Computed values

Nb4MoCN4 [R3m], at 7.5 GPa / LDA / computed band gap: 0.00 eV
PdPtS2 [P-3m1] / revPBE / computed band gap: 0.00 eV
ordered AlP0.5As0.25Sb0.25 [P-42m], -1.2% strain applied along the [110] axis / B3PW91 / computed band gap: 1.60 eV
Ag5PS4Cl2 [Amm2], sheared by +3.38% between the [001] and [100] axes / PBE+D3(BJ) / computed band gap: 1.42 eV [expt.: unstrained Ag5PS4Cl2 (Amm2): band gap 2.71 eV (powder, UV-vis-NIR diffuse reflectance)]
Ta3S5Te, two-dimensional (2D) nanosheet, in-plane ε_xx = ε_yy = +1% / LDA / computed band gap: 0.00 eV
La6PbSn [P4/mmm] / PBEsol / computed band gap: 0.00 eV
Ru2CoNiSi8 [P4mm], 6 GPa / PBEsol / computed band gap: 0.00 eV
YSc2InN4 [P4mm] / GW (G₀W₀@PBE) / computed band gap: 1.14 eV
WMoS4 [P-6m2] / r2SCAN+rVV10 / computed band gap: 0.90 eV [expt.: WMoS4 (alloy, P63/mmc): band gap 1.4 eV (photoluminescence at ambient conditions)]
CsCl-type HgMn [Pm-3m] / PBE / computed band gap: 0.00 eV [expt.: band gap 0 eV (metallic, no gap)]
ordered Ba0.5Sr0.5ZrO3 [Amm2], biaxially strained by +1% in the (001) plane, cell otherwise fixed / PBE / computed band gap: 3.15 eV
MnFe4Pt2Co3 [Pm] / PBEsol / computed band gap: 0.00 eV